First-principles data

We ran PBE on a two-dimensional (2D) nanosheet of SnBiSbTe4 and found that its conduction band minimum below the vacuum level is 4.4 eV.
When ordered Ga0.75Al0.25As0.75Sb0.25 [Amm2] is calculated with GFN1-xTB (tight binding) (remark: without LO-TO splitting), the top zone-centre optical mode is 292 cm-1.
When fluorite-type AuIn2 is calculated with r²SCAN+D3(BJ), the incompressibility is 75 GPa.
When Ge3SiO8 [Cmmm] (+1.5% biaxial strain in the (100) plane) is calculated with LDA, the calculated direct band gap is 1.392 eV.
When tetragonal platinum(II) sulfide (+1.5% biaxial strain parallel to (001), zero out-of-plane strain) is calculated with PBEsol (remark: without LO-TO splitting), the top zone-centre optical mode is 458 cm-1.
When hcp La [P63/mmc] is calculated with LDA, the lowest optical phonon frequency at Γ (imaginary shown as negative) is 32.22 cm-1.
We ran MACE-MPA-0 (machine-learned potential) on Hf3GeO8 [Cmmm] and found that its formation enthalpy is -3.0 eV per atom.
We ran MS2 on Mg14ZrSn [Amm2] (remark: doubtful: it includes the strain energy of another functional's geometry) and found that its formation enthalpy is 0.0 eV per atom.
When Ni3Cu3Sn2 [Pmm2] (at 2 GPa) is calculated with PBE, the cell volume per atom is 14 Å^3/atom.
When rock salt niobium carbide [Fm-3m] (ε_biax = -2.4% in the (001) plane) is calculated with PBEsol, the lowest optical phonon frequency at Γ (imaginary shown as negative) is 506.4 cm-1.
We ran LDA on CdCl2-type nickel chloride and found that its cell volume per atom is 17 Å^3/atom. Experimentally, it has a volume of 20.31 Å³/atom (diffraction).
We ran LDA on ordered GaP0.5Sb0.5 [P-4m2] and found that its cell volume per atom is 23 Å^3/atom.
We ran EAM (force field) on face-centered cubic copper (remark: doubtful) and found that its ΔE relative to I4/mmm is -31.14 meV atom⁻¹.
When Nb3CN2 [Pmmn] (-3% biaxial strain in the (001) plane, other dimensions held) is calculated with LDA, the density of states within about 0.4 eV of the Fermi energy is 0.431 states/eV per atom.
We ran LDA on CdSn3O4 [P4mm] and found that its conduction-band effective mass is 0.92 m0.
We ran r2SCAN on Mg2NiCd2Zn [F222] (+1% strain applied along the [100] axis) and found that its lattice parameter a is 5.403 Å, its cell length b is 8.623 Å, its lattice parameter c is 18.39 Å, its calculated density is 6.165 g/cm^3, its ⟨d_NN⟩ is 2.637 Å and its shortest Cd–neighbor distance in the first coordination shell is 2.692 Å.